Cl2Co, 2D sheet, biaxially strained in plane by +2.4% by r2SCAN => EA 5.4 eV
InN4Sc3 (I4/mmm) by PET-MAD-S 1.6 (machine-learned potential) => average volume per atom 12 A^3/atom
CdSSeSn, 2D sheet by LDA (remark: without LO-TO splitting) => ω_max(Γ) 252 cm⁻¹
A-Gd2O3 by MS2 => calculated energy gap 3.7 eV [experimental value: Gd2O3 (bixbyite, Ia-3): band gap = 5.3 eV]
GaTe, 2D sheet by rSCAN => IP 5.6 eV
Cu3Al (Pmmm) by EAM (force field) (remark: doubtful: it relaxed to a cell whose proportions differ from the given one's by over 8%) => average volume per atom 12 A^3/atom
CrCuSeTe (P3m1), under uniaxial strain of -0.8% in the [0001] direction by MACE-MPA-0 (machine-learned potential) => average volume per atom 20 A^3/atom
TaNb2N3 (I4/mmm) by PBEsol => lattice parameter along the a axis 3.097 angstrom, cell length c 13.14 angstrom, crystallographic density D_x 10.77 g/cm3, mean distance to the closest neighbouring atom 2.162 angstrom
Cd2Se2SnTe (P3m1), pressurized to 3 GPa by PW91 => density of states within about 0.2 eV of the Fermi energy 0.147 states/eV per atom
InN2Sc (P3m1), (0001) in-plane biaxial strain of -2% by revPBE+D3(BJ)-ATM => ε_s 12
Br6CaRb2Sr (P2_1/c) by PBE => average volume per atom 38 A^3/atom
AlGaIn2O6 (R3) by PBE => elastic tensor component C13 85.61 GPa, elastic tensor component C33 230.8 GPa, elastic tensor component C44 67.80 GPa, Poisson's ratio ν_H in the Hill approximation 0.290, longitudinal acoustic velocity (polycrystalline average) 6.494 km/s, isotropic aggregate V_S 3.530 km/s
GeMgN2 (R3m) by MACE-MPA-0 (machine-learned potential) => modulus of rigidity (Hill average) 64.12 GPa, Hill Young's modulus E_H 163.9 GPa, elastic tensor component C11 238.6 GPa, elastic tensor component C12 75.81 GPa, elastic tensor component C13 50.36 GPa, elastic tensor component C33 277.7 GPa
Cs3Mn2O8V (P-3m1) by PBE+U => highest spin moment of any atom 2.090 μB
Al4AsPSb2 (Pm) by PBE+D3(BJ) => calculated energy gap 0.7 eV
hcp Mo by PBE => average volume per atom 16 A^3/atom [experimental value: Mo (Im-3m): volume = 15.57 Å³/atom (diffraction)]